{"formula": "Hf4S2Se5Te", "sg": "Pm, no. 6", "case": "neutral tellurium vacancy, 48-atom cell, chemical potentials of the pure elements", "xc": "r2SCAN+D3(BJ)", "remark": "doubtful", "formation enthalpy [eV]": 2.8}
{"formula": "rock-salt InTe", "case": "strontium-on-indium substitution, on 1 of 16 sublattice sites", "xc": "PET-OMat-S (machine-learned potential)", "ΔE_sub [eV]": -2.1}
{"formula": "In2Ga3N5", "sg": "I-4m2", "case": "neutral Cu interstitial, 50-atom cell", "xc": "LDA", "computed width of the largest electronic gap close to E_F [eV]": 0.222, "computed highest occupied to lowest unoccupied eigenvalue gap [eV]": 0.000, "lab value": "In2Ga3N5 (alloy, P63mc): band gap 2.05 eV (film, optical transmission)"}
{"formula": "Sc2SiSe(11-20) surface", "sg": "R-3m, no. 166", "case": "film 7.6 angstroms in thickness", "xc": "r2SCAN", "workfunction [eV]": 4.1}
{"formula": "Ga4ZnCu3Ca2", "sg": "P-4m2, no. 115", "case": "aluminum-on-gallium substitution (site 3 of 3), on 1 of 16 sublattice sites", "xc": "optB88-vdW", "remark": "doubtful: it includes the strain energy of another functional's geometry", "ΔE_sub [eV]": 0.2}
{"formula": "MoTa3", "sg": "I4/mmm, no. 139", "case": "neutral tantalum vacancy (site 3 of 3), 32-atom host supercell, Mo-rich regime", "xc": "PET-OMat-S (machine-learned potential)", "formation enthalpy [eV]": 2.5}
{"formula": "Sn3Au3K(100) surface", "sg": "Pmmn, no. 59", "case": "film 4.7 angstroms in thickness", "xc": "vdW-DF-C09", "remark": "doubtful: the k-points may have missed a band edge, or a crossing of bands", "ionization energy [eV]": 3.4}
{"formula": "Cu3SbS4", "sg": "Pmn2_1, no. 31", "case": "chromium-on-copper substitution (site 1 of 2), on 1 of 12 sublattice sites", "xc": "LDA", "density of states within about 0.4 eV of the Fermi energy [states/eV per atom]": 0.408}
{"formula": "BiY4Mg3(11-20) surface", "sg": "R-3m, no. 166", "case": "film 10.6 angstroms in thickness", "xc": "r2SCAN+SOC", "workfunction [eV]": 3.6}
{"formula": "Pt3MnY2Si4", "sg": "P-4m2, no. 115", "case": "neutral platinum vacancy (4-fold site), 30-atom simulation cell", "xc": "r2SCAN+rVV10", "density of states within about 0.4 eV of the Fermi energy [states/eV per atom]": 0.389, "spin polarization P close to the Fermi level [%]": 1.04, "total spin magnetic moment of the cell [μB]": 9.829, "largest local magnetic moment (spin contribution) [μB]": 3.394}
{"formula": "Cu3ZrHf", "sg": "Cmcm, no. 63", "xc": "PBEsol", "atomic volume [Å³/atom]": 15}
{"formula": "Cu2LaF6(010) surface", "sg": "C2/m, no. 12", "case": "film 4.1 angstroms in thickness", "xc": "HISS", "magnetic moment per atom [Bohr magnetons per atom]": 0.1}
{"formula": "1T-PtS2", "case": "rhenium-on-platinum substitution, on 1 of 9 sublattice sites", "xc": "rev-vdW-DF2", "ΔE_sub [eV]": 1.3}
{"formula": "Ga3Zr7Hf3Sb3", "sg": "P-62m, no. 189", "case": "neutral antisite zirconium on the hafnium sublattice, 32-atom simulation cell", "xc": "HSEsol", "density of states within about 0.4 eV of the Fermi energy [states/eV per atom]": 0.433}
{"formula": "Cs2TeI4", "sg": "I4/mmm, no. 139", "case": "bismuth-on-tellurium substitution, on 1 of 4 sublattice sites", "xc": "optB88-vdW", "total spin magnetic moment of the cell [μB]": 1, "largest local magnetic moment (spin contribution) [μB]": 0.788}
{"formula": "Mg4Sr(001) surface", "sg": "I4/m, no. 87", "case": "film 10.6 angstroms in thickness", "xc": "PBEsol", "surface energy per unit area [J m⁻²]": 0.6}